DFT results

crystal, symmetry, method, remark, result, measured
Cs2CdSn3Se8, P2_12_12_1, rev-vdW-DF2, -, formation enthalpy -0.65 eV atom⁻¹, -
fluorite cadmium fluoride, -, SCAN, -, ω_TO(Γ) 211 cm⁻¹, "zone-centre TO phonon = 204 cm⁻¹ (fluorite, F1u mode, infrared)"
rhombohedral chromium tribromide, -, DFT (LDA), -, frequency of the highest optical mode at Γ with LO–TO splitting 311 cm⁻¹, -
orthorhombic lanthanum gallate, -, DFT (LDA), -, calculated energy gap 3.94 eV, band gap = 4.4 eV (orthorhombic perovskite)
BaMn2Sb2, I4/mmm, MS2, in its own antiferromagnetic order, magnetic moment per atom 0.00 μB/atom, -
KBaB5O9, P2_1/c, r²SCAN+D3, -, "length of lattice vector a 6.673 Å; cell length b 14.421 Å; cell parameter along the c axis 8.390 Å; ∠(a, c) 104.53 degrees", -
Nb4AlC3 MAX phase, -, r²SCAN+rVV10, -, length of lattice vector a 3.137 Å; cell parameter along the c axis 24.238 Å, "a = 3.13, c = 24.12 Å"
spinel ZnCr2S4, Fd-3m, vdW-DF-cx, -, formation enthalpy -0.80 eV atom⁻¹, -
CrB-type nickel monoboride, -, optB88-vdW, -, atomic volume 8.1 Å^3/atom, volume = 8.02 Å³/atom (diffraction)
B2 YRh, Pm-3m, DFT-PBE, -, atomic volume 20.2 Å^3/atom, volume = 19.77 Å³/atom (diffraction)
zircon-type dysprosium vanadate, -, HSE06+D3, -, shear modulus (isotropic average) 56.1 GPa; tensile modulus (isotropic) 150 GPa; ν (polycrystalline) 0.335; second-order elastic constant C11 279 GPa; second-order elastic constant C12 52.7 GPa; second-order elastic constant C13 93.1 GPa, "C11 = 242 GPa, C12 = 50 GPa (tetragonal I4_1/amd, 298 K, Brillouin scattering)"
CrCl2, Pnnm, r²SCAN+rVV10, -, atomic volume 22.1 Å^3/atom, volume = 22.88 Å³/atom (diffraction)
aluminum iodide (AlI3), P2_1/c, r²SCAN0, -, formation enthalpy -0.85 eV atom⁻¹, formation enthalpy = -315 kJ/mol (298 K)
gadolinium hexaboride (GdB6), Pm-3m, r²SCAN+rVV10, -, length of lattice vector a 4.094 Å, a = 4.115 Å (CaB6 type)
chromia (Cr2O3), R-3c, BLYP, -, frequency of the highest optical mode at Γ with LO–TO splitting 624 cm⁻¹, -
cesium hexafluorohafnate (Cs2HfF6), P-3m1, RPBE, the highest polar mode's, ω_TO(Γ) 428 cm⁻¹, -